DFT results

λ-manganese(IV) oxide by WC (remark: not the ground state) → maximum atom-resolved spin moment 2.658 μB [measured: MnO2 (P42/mnm): ordered moment 2.34 μB (for Mn)]
MnNi3F8 (P2/m), -2.4% biaxial strain in the (001) plane by LAK → magnetization M 0.25 μB per atom
RuRh (No. 166) by revTPSS (remark: doubtful: the average over energy may be far from the value at the Fermi level itself, and can even change the other way) → D(E) averaged from about 0.2 eV below to about 0.2 eV above EF 0.999 states/eV per atom
RbAgO (No. 139), with the lattice vectors of CsAgO by HSE06@PBE → calculated minimum direct energy gap 2.865 eV